Calculated properties

WC-type VN [P-6m2], [1-100] axis strained uniaxially by +1% by DFT (PBEsol) -> mean Fermi velocity 2.465 10⁵ m/s, energy relative to the unstrained cell 1.470 meV/atom, uniaxial stress, positive in tension 5.800 GPa
Heusler TiCo2Sn [Fm-3m] by DFT (PBEsol) -> mean Fermi velocity 3.058 10⁵ m/s, largest spin moment on one atom 1.027 μB; vs experiment: ordered moment = 1.03 μB (for Co, Moment per Co)
AuAg2In [P3m1], +2.4% isotropic strain within the (11-20) plane by DFT (PBE) (remark: doubtful) -> mean Fermi velocity 9.918 10⁵ m/s, energy relative to the unstrained cell 2.531 meV/atom
TiWC [P3m1], +2% isotropic strain within the (10-10) plane by DFT (PBE) -> mean Fermi velocity 2.206 10⁵ m/s, energy relative to the unstrained cell 13.71 meV/atom, mean in-plane stress, positive in tension 8.537 GPa
HfZrCSe [R3m], +1.2% isotropic strain within the (0001) plane by DFT (PBEsol) (remark: doubtful) -> mean Fermi velocity 5.253 10⁵ m/s
LiGa3 [Pm-3m], fixed LuGa3 cell by WC (remark: doubtful) -> mean Fermi velocity 11.21 10⁵ m/s
ZrN [P63/mmc] by DFT (r2SCAN) (remark: doubtful) -> mean Fermi velocity 4.652 10⁵ m/s
NaPb [P4/mmm] by DFT (PBE) (remark: doubtful) -> mean Fermi velocity 9.809 10⁵ m/s